DFT results

NdCuPb (space group P63/mmc) by PBEsol (remark: not the ground state; doubtful) -> density of states within about 0.2 eV of the Fermi level 3.171 states/eV per atom
ScTa2Al4 (space group I4/mmm) by PBEsol -> density of states within about 0.2 eV of the Fermi level 0.413 states/eV per atom
Sr₆In₂O (strontium indium oxide) (space group No. 225) by HSE06 -> density of states within about 0.2 eV of the Fermi level 1.008 states/eV per atom
Eu (space group P63/mmc) by PBEsol+U+SOC -> density of states within about 0.2 eV of the Fermi level 1.322 states/eV per atom, largest spin moment on one atom 6.841 μB, largest orbital moment on one atom, in size 0.033 μB [expt.: Eu (phase not stated): ordered moment = 5.9 μB (for Eu, 4.2 K, neutron diffraction)]
Sn₃ZnTe₄ (tin zinc telluride) (space group No. 166) by HSE06 -> density of states within about 0.2 eV of the Fermi level 0.080 states/eV per atom
FeIr3 (space group Pm-3m), on the lattice of UIr3 by LDA -> density of states within about 0.2 eV of the Fermi level 1.280 states/eV per atom, mean Fermi velocity 2.856 10⁵ m/s, spin polarisation near the Fermi level 30.51 %, shear modulus (Hill average) 96.23 GPa, Young's modulus (Hill average) 229.5 GPa, elastic constant C11 228.8 GPa
Lu₄InGaN₂ (lutetium indium gallium nitride) (space group No. 187) by MS0 -> density of states within about 0.2 eV of the Fermi level 0.443 states/eV per atom
CuAl2-type FeSn₂, +3% [100]/[001] shear strain by WC -> density of states within about 0.2 eV of the Fermi level 0.557 states/eV per atom, spin polarisation near the Fermi level -22.70 %, largest spin moment on one atom 1.695 μB [expt.: unstrained FeSn2 (I4/mcm): ordered moment = 1.7 μB (for Fe, at 5 K)]
W-Nb compound WNb (space group No. 65) by vdW-DF-cx -> density of states within about 0.2 eV of the Fermi level 0.603 states/eV per atom, mean Fermi velocity 7.775 10⁵ m/s, energy relative to the Cmme structure -15.52 meV/atom
Sn₆CuTe₂ (tin copper telluride) (space group No. 189) by r²SCAN+SOC -> density of states within about 0.2 eV of the Fermi level 0.468 states/eV per atom
PdTe (palladium telluride) (space group No. 225) by PBEsol -> density of states within about 0.2 eV of the Fermi level 0.609 states/eV per atom, mean Fermi velocity 9.517 10⁵ m/s, shear modulus (Hill average) 22.26 GPa, Young's modulus (Hill average) 62.69 GPa, energy relative to the P63/mmc structure 94.87 meV/atom, Poisson's ratio (Hill average) 0.408
V-W compound V₅W₄ (space group No. 164) by PBEsol -> density of states within about 0.2 eV of the Fermi level 0.959 states/eV per atom
Y-Co-Ni-Sn compound Y₄CoNi₃Sn₂ (space group No. 8) by PBEsol -> density of states within about 0.2 eV of the Fermi level 0.663 states/eV per atom
In₄NAs₃ (space group No. 156), +3% uniaxial strain parallel to [0001] by r²SCAN+rVV10 -> density of states within about 0.2 eV of the Fermi level 0.099 states/eV per atom, energy relative to the unstrained cell 7.678 meV/atom, uniaxial stress, positive in tension 3.255 GPa
Sc₄AsSe₃ (space group No. 65) by LDA -> density of states within about 0.2 eV of the Fermi level 0.510 states/eV per atom
Cs₂Cd₂SbBi (space group No. 99) by revTPSS -> density of states within about 0.2 eV of the Fermi level 0.100 states/eV per atom
h-ZrRuAs by r2SCAN -> density of states within about 0.2 eV of the Fermi level 0.620 states/eV per atom
Co-Pd-Ni-Cu compound CoPd₄Ni₂Cu (space group No. 99) by LDA -> density of states within about 0.2 eV of the Fermi level 1.283 states/eV per atom, spin polarisation near the Fermi level -67.38 %, largest spin moment on one atom 1.888 μB
Ce₃Ni₂B₂N₃ (space group No. 139), (001) biaxial strain, ε = +0.5% by r2SCAN -> density of states within about 0.2 eV of the Fermi level 0.994 states/eV per atom, energy relative to the unstrained cell 0.806 meV/atom, mean in-plane stress, positive in tension 1.693 GPa
LiFeSe2 (space group I-42d) by PBEsol (remark: not the ground state) -> density of states within about 0.2 eV of the Fermi level 0.774 states/eV per atom, spin polarisation near the Fermi level -10.92 %, largest spin moment on one atom 1.100 μB
TiZnCd2 (space group P4/mmm) by PBEsol -> density of states within about 0.2 eV of the Fermi level 0.887 states/eV per atom, mean Fermi velocity 3.292 10⁵ m/s, Poisson's ratio (Hill average) 0.330
Hf₂VGe₂ (hafnium vanadium germanide) (space group No. 127) by HSE06 -> density of states within about 0.2 eV of the Fermi level 0.350 states/eV per atom
NpPd₂Si₂ (neptunium palladium silicide) (space group No. 139), (110) biaxial strain, ε = +3.6% by r2SCAN (remark: not the ground state) -> density of states within about 0.2 eV of the Fermi level 0.673 states/eV per atom, spin polarisation near the Fermi level 21.21 %, energy relative to the unstrained cell 25.68 meV/atom, mean in-plane stress, positive in tension 6.476 GPa
Ti₃S₃Se₂Te (space group No. 156) by LDA -> density of states within about 0.2 eV of the Fermi level 0.648 states/eV per atom